{"compound": "cubic double perovskite Pb2ScSbO6", "system": "+4.5% (001) biaxial strain, out-of-plane dimension fixed", "method": "SevenNet-l3i5 (machine-learned potential)", "E_strain [meV/atom]": 52.33, "average in-plane normal stress (+ tensile, − compressive) [GPa]": 12.02}
{"compound": "monoclinic LiBO2", "system": "-0.5% equibiaxial strain in (001)", "method": "r2SCAN meta-GGA", "distance from Li to its farthest first-shell neighbor [angstrom]": 1.969}
{"compound": "Sn2PdCu3Ag2", "space_group": "Pm, no. 6", "method": "DFT-LDA", "ρ_calc [g/cc]": 10.34, "average nearest-neighbor distance ⟨d_NN⟩ [angstrom]": 2.684, "lattice parameter a [angstrom]": 4.842, "unit-cell parameter b [angstrom]": 4.409, "c-axis length [angstrom]": 5.643, "β angle of the conventional unit cell [°]": 91.24}
{"compound": "TmNaO2", "space_group": "I41/amd, no. 141", "system": "-1.5% equibiaxial strain in (001)", "method": "GGA-PBE", "ε_⊥ (normal to the (001) plane) [%]": 1.800}
{"compound": "CuNaSe", "space_group": "P4/nmm, no. 129", "method": "PBEsol+D3(BJ)", "min. optical phonon freq. at Γ (imag. as negative) [cm⁻¹]": 65.77}
{"compound": "ordered In0.5Ga0.5P0.5As0.5", "space_group": "Pmm2, no. 25", "method": "GGA-PBE", "remark": "without LO-TO splitting", "highest phonon wavenumber at q = 0 (without LO–TO splitting) [cm⁻¹]": 308}
{"compound": "smithsonite (ZnCO3)", "method": "r2SCAN+rVV10", "reciprocal of the direction-averaged inverse hole effective mass [m_e]": 1.732}
{"compound": "V3MnLi2O8", "space_group": "R3m, no. 160", "system": "at 4 gigapascals", "method": "PW91", "calculated electronic band gap [eV]": 0.3}
{"compound": "GaB3P4", "space_group": "P-43m", "method": "GGA-PBEsol", "mean atomic volume [Å³ per atom]": 13}
{"compound": "TiNb2Mo5", "space_group": "Cm", "system": "-0.8% biaxial strain in the (001) plane", "method": "r2SCAN meta-GGA", "distance from Nb to its farthest first-shell neighbor [angstrom]": 3.275, "ε_⊥ (normal to the (001) plane) [%]": 0.752}
{"compound": "CrAgS2O8", "space_group": "C2/m, no. 12", "method": "PBE+U", "net magnetic moment μ [μB per atom]": 0.2}
{"compound": "ordered Mo0.5W0.5Se2", "system": "two-dimensional (2D) nanosheet", "method": "GGA-PBE", "E_vac − E_CBM [eV]": 5.0}
{"compound": "VCr2Te4", "space_group": "C2/m, no. 12", "system": "-1% equibiaxial strain in (001)", "method": "MACE-MPA-0 (machine-learned potential)", "E_strain [meV/atom]": 1.483, "average in-plane normal stress (+ tensile, − compressive) [GPa]": -0.998}
{"compound": "zinc-blende ZnSe", "space_group": "F-43m, no. 216", "method": "PBEsol+D3(BJ)", "Voigt–Reuss–Hill shear modulus [GPa]": 28.93, "Young's modulus (Voigt–Reuss–Hill average) [GPa]": 76.39, "elastic stiffness coefficient c11 [GPa]": 94.17, "elastic stiffness coefficient c12 [GPa]": 59.07, "elastic stiffness coefficient c44 [GPa]": 40.44, "experiment": "shear modulus 29.1 GPa, Young's modulus 67 GPa (polycrystal, standard CVD), C11 81 GPa (298 K), C12 48.8 GPa (298 K), C44 39.84 GPa (cubic, single crystal, 300 K, ultrasonic)"}
{"compound": "ReMo2S6", "space_group": "Cm, no. 8", "system": "-4.5% equibiaxial strain in (001)", "method": "PBE+D3(BJ)", "lattice parameter a [angstrom]": 15.59, "unit-cell parameter b [angstrom]": 2.991, "c-axis length [angstrom]": 6.399, "ρ_calc [g/cc]": 6.593, "average nearest-neighbor distance ⟨d_NN⟩ [angstrom]": 2.380, "minimum distance from Mo to its nearest neighbors [angstrom]": 2.383}
{"compound": "HgSrPI", "space_group": "Pmm2, no. 25", "method": "MACE-MPA-0 (machine-learned potential)", "min. optical phonon freq. at Γ (imag. as negative) [cm⁻¹]": 35.36}
{"compound": "WTiSi4", "space_group": "Amm2, no. 38", "method": "MS2", "density of electronic states g(E) within roughly 0.2 eV on either side of the Fermi level [states/eV per atom]": 0.538}
{"compound": "Ag", "space_group": "Fm-3m, no. 225", "method": "MACE-MPA-0 (machine-learned potential)", "Voigt–Reuss–Hill shear modulus [GPa]": 26.23, "Young's modulus (Voigt–Reuss–Hill average) [GPa]": 71.15, "elastic stiffness coefficient c11 [GPa]": 100.4, "elastic stiffness coefficient c12 [GPa]": 73.51, "elastic stiffness coefficient c44 [GPa]": 40.99, "Poisson's ratio (Voigt–Reuss–Hill average)": 0.356, "experiment": "shear modulus 30.3 GPa (fcc), Young's modulus 83 GPa (fcc), C11 124 GPa (fcc, 298 K), C12 93.4 GPa (single crystal, 293 K), C44 46.1 GPa (fcc, 298 K), Poisson's ratio 0.37 (fcc, 298 K)"}
{"compound": "AlPtWTi", "space_group": "P4mm, no. 99", "method": "SevenNet-l3i5 (machine-learned potential)", "mean atomic volume [Å³ per atom]": 15}
{"compound": "Co3Ni3PdZn", "space_group": "P4mm", "system": "-1% biaxial strain in the (110) plane", "method": "CHGNet 0.3.0 (machine-learned potential)", "E_strain [meV/atom]": 1.066, "average in-plane normal stress (+ tensile, − compressive) [GPa]": -1.416}
{"compound": "wolframite-type TaScO4", "method": "MS2", "remark": "doubtful: it includes the strain energy of another functional's geometry", "formation energy per atom [eV atom⁻¹]": -3.4}
{"compound": "CsYGa4H4", "space_group": "P2/m", "method": "GGA-PBEsol", "ρ_calc [g/cc]": 5.325, "average nearest-neighbor distance ⟨d_NN⟩ [angstrom]": 1.876, "lattice parameter a [angstrom]": 4.769, "unit-cell parameter b [angstrom]": 4.279, "c-axis length [angstrom]": 7.713, "β angle of the conventional unit cell [°]": 90.21}
{"compound": "Ru3PdGeSi3", "space_group": "Pm, no. 6", "method": "GGA-PBEsol", "mean atomic volume [Å³ per atom]": 14}
{"compound": "Bi3Sb5", "space_group": "R3m, no. 160", "system": "-0.75% equibiaxial strain in (0001)", "method": "MACE-MPA-0+D3(BJ) (machine-learned potential)", "mean atomic volume [Å³ per atom]": 32}
{"compound": "MoSi2", "space_group": "P6/mmm, no. 191", "method": "PBE+D2", "calculated electronic band gap [eV]": 0.0}
{"compound": "beta-CrPO4", "system": "+3% (001) biaxial strain, out-of-plane dimension fixed", "method": "PBE0", "remark": "not the ground state", "maximum atom-resolved spin moment [Bohr magnetons]": 2.903, "experiment": "unstrained CrPO4 (β, CrVO4 type, Cmcm): ordered moment 2.5 μB (for Cr, neutron diffraction)"}
{"compound": "Ti2HfSiO8", "space_group": "Pmmm, no. 47", "system": "at 5 gigapascals", "method": "GGA-PBE", "mean atomic volume [Å³ per atom]": 10}
{"compound": "rock-salt NaF", "space_group": "Fm-3m", "method": "GGA-PBE", "remark": "without LO-TO splitting", "highest phonon wavenumber at q = 0 (without LO–TO splitting) [cm⁻¹]": 229, "experiment": "highest zone-centre phonon 250.5 cm⁻¹"}
{"compound": "MgLa2BiO6", "space_group": "R-3", "system": "at 8 GPa", "method": "GGA-PBEsol", "density of electronic states g(E) within roughly 0.2 eV on either side of the Fermi level [states/eV per atom]": 0.435}
{"compound": "Al6CuAg", "space_group": "P4/mmm, no. 123", "system": "+1.6% equibiaxial strain in (001)", "method": "EAM (force field)", "E_strain [meV/atom]": 2.762, "average in-plane normal stress (+ tensile, − compressive) [GPa]": 1.623}
{"compound": "ordered W0.75Mo0.25O3", "space_group": "Pmm2, no. 25", "system": "+0.75% equibiaxial strain in (100)", "method": "GGA-PBEsol", "remark": "doubtful", "reciprocal of the direction-averaged inverse hole effective mass [m_e]": 1.651}
{"compound": "Cd4SSe2Te", "space_group": "P3m1", "method": "Stillinger-Weber (force field)", "mean atomic volume [Å³ per atom]": 28}